At the optB86b-vdW level, YCuSn (space group P63mc) shows a density of states within about 0.2 eV of the Fermi level of 0.163 states/eV per atom.
At the PBEsol level, Pd4AuIn (space group C2/m) (pressure: 6 GPa) shows a density of states within about 0.2 eV of the Fermi level of 0.465 states/eV per atom.
At the LAK level, ZrHgTe2 (space group R-3m) (fixed ZrHgSe2 cell) shows a density of states within about 0.2 eV of the Fermi level of 0.241 states/eV per atom and a mean Fermi velocity of 5.807 10⁵ m/s.
According to PBEsol+SOC, Ag3Ga (space group Pm-3m) has a density of states within about 0.2 eV of the Fermi level of 0.320 states/eV per atom and a mean Fermi velocity of 11.00 10⁵ m/s.
At the r2SCAN level, YTiF6 (space group Fm-3m) (remark: doubtful: the run may have ended in a false, metastable or unconverged electronic or spin state) shows a density of states within about 0.2 eV of the Fermi level of 0.930 states/eV per atom.
At the r²SCAN+rVV10 level, TiTaPtAl5 (space group Pmm2) shows a density of states within about 0.2 eV of the Fermi level of 0.456 states/eV per atom.
According to r2SCAN, NbNi2Al (space group P4/mmm) has a density of states within about 0.2 eV of the Fermi level of 0.674 states/eV per atom, a mean Fermi velocity of 4.304 10⁵ m/s, a Drude plasma energy (mean over directions) of 6.143 eV, a Drude plasma energy (in the basal plane) of 6.655 eV, a resistivity times mean free path, ρλ (mean over directions) of 7.519 10⁻¹⁶ Ω m² and a resistivity times mean free path, ρλ (in the basal plane) of 6.295 10⁻¹⁶ Ω m².
According to optB88-vdW, VNb2CN2 (space group Amm2) (on the lattice of TaNb2CN2) has a density of states within about 0.2 eV of the Fermi level of 0.560 states/eV per atom.
According to mBEEF, L12 FePt3 (space group Pm-3m) (-1.5% uniaxial strain along [110]) (remark: not the ground state) has a density of states within about 0.2 eV of the Fermi level of 0.833 states/eV per atom, a mean Fermi velocity of 4.121 10⁵ m/s, a spin polarisation near the Fermi level of -21.58 %, a largest spin moment on one atom of 3.484 μB, an energy relative to the unstrained cell of 2.851 meV/atom and a uniaxial stress, positive in tension of -4.444 GPa. When unstrained FePt3 (Pm-3m) is measured, the ordered moment is 3.3 μB (for Fe).
At the WC level, YRh2NiB (space group P4/mmm) shows a density of states within about 0.2 eV of the Fermi level of 0.065 states/eV per atom.
According to LDA, PdSe2F (space group C2221) (uniaxial strain ε = +2% along [100]) has a density of states within about 0.2 eV of the Fermi level of 0.530 states/eV per atom.
According to r²SCAN+SOC, BaSrPd2Al4 (space group Amm2) has a density of states within about 0.2 eV of the Fermi level of 0.407 states/eV per atom.
According to MVS, In2Au4PBi (space group I4/mmm) (remark: doubtful) has a density of states within about 0.2 eV of the Fermi level of 0.444 states/eV per atom.
At the OFR2 level, ZrPd2Au (space group I4/mmm) shows a density of states within about 0.2 eV of the Fermi level of 0.328 states/eV per atom and a mean Fermi velocity of 5.864 10⁵ m/s.
At the rVV10 level, SnCd3Se2Te2 (space group R3m) shows a density of states within about 0.2 eV of the Fermi level of 0.193 states/eV per atom.
At the vdW-DF3-opt1 level, PtGaF6 (space group C2/m) (remark: doubtful: the average over energy may be far from the value at the Fermi level itself, and can even change the other way) shows a density of states within about 0.2 eV of the Fermi level of 0.682 states/eV per atom.
At the PBEsol level, K2TiNbO6 (space group Fm-3m) shows a density of states within about 0.2 eV of the Fermi level of 0.465 states/eV per atom, a shear modulus (Hill average) of 103.6 GPa, a Young's modulus (Hill average) of 258.6 GPa, an elastic constant C11 of 360.5 GPa, an elastic constant C12 of 76.92 GPa and an elastic constant C44 of 83.76 GPa.
According to HSE06, AlBNAs (space group Pmm2) (fixed AlBNP cell) has a density of states within about 0.2 eV of the Fermi level of 0.142 states/eV per atom.
According to LDA, W2NiAl3 (space group R-3m) (uniaxial strain ε = -3% along [0001]) has a density of states within about 0.2 eV of the Fermi level of 0.394 states/eV per atom.
According to rSCAN, ScSbTe (space group P4/nmm) (fixed ScSbSe cell) has a density of states within about 0.2 eV of the Fermi level of 0.359 states/eV per atom.
According to HISS, V4AgCuC2 (space group P-6m2) has a density of states within about 0.2 eV of the Fermi level of 0.582 states/eV per atom.
According to PBEsol, TaRuIrCu (space group Pmmm) has a density of states within about 0.2 eV of the Fermi level of 0.892 states/eV per atom and a mean Fermi velocity of 2.835 10⁵ m/s.
At the LAK level, B2 CoFe (space group Pm-3m) (-3% biaxial strain in the (111) plane, other dimensions held) shows a density of states within about 0.2 eV of the Fermi level of 0.330 states/eV per atom, a mean Fermi velocity of 6.762 10⁵ m/s, a spin polarisation near the Fermi level of -26.35 % and a largest spin moment on one atom of 3.021 μB. Measurements on unstrained CoFe (Pm-3m) find an ordered moment of 2.9 μB (for Fe).
According to LDA, Sr2CuZn (space group Amm2) (on the lattice of Sr2IrZn) has a density of states within about 0.2 eV of the Fermi level of 0.624 states/eV per atom and a mean Fermi velocity of 4.398 10⁵ m/s.
According to PBEsol+SOC, D022 VPd3 (space group I4/mmm) (shear strain of +1.5% between the [100] and [001] directions) has a density of states within about 0.2 eV of the Fermi level of 0.856 states/eV per atom, a largest spin moment on one atom of 0.497 μB and a largest orbital moment on one atom, in size of 0.005 μB.
According to r2SCAN, Cd3Ga2 (space group P-3m1) (on the lattice of Ag3Ga2) (remark: doubtful) has a density of states within about 0.2 eV of the Fermi level of 0.308 states/eV per atom.
At the MGGAC level, Ti5In (space group P-62m) (+1% biaxial (0001) strain at constant perpendicular cell length) shows a density of states within about 0.2 eV of the Fermi level of 0.734 states/eV per atom.
According to HSE06, In4P2NSb (space group P3m1) has a density of states within about 0.2 eV of the Fermi level of 0.091 states/eV per atom.
According to TM, MgScRh4 (space group F-43m) has a density of states within about 0.2 eV of the Fermi level of 0.768 states/eV per atom.
According to HSE06, Ba2AuCu (space group Amm2) has a density of states within about 0.2 eV of the Fermi level of 0.627 states/eV per atom and a mean Fermi velocity of 4.700 10⁵ m/s.
According to LDA, Pd2B (space group Pnnm) (uniaxial [001] strain of +2%, laterally clamped) has a density of states within about 0.2 eV of the Fermi level of 0.287 states/eV per atom.
According to M06-SX, TaCo2Al (space group Fm-3m) ((001) in-plane biaxial strain of -0.75%) has a density of states within about 0.2 eV of the Fermi level of 0.130 states/eV per atom, a spin polarisation near the Fermi level of 68.91 % and a largest spin moment on one atom of 1.407 μB. Experiment gives unstrained TaCo2Al (Fm-3m) an ordered moment of 0.75 μB (for Co).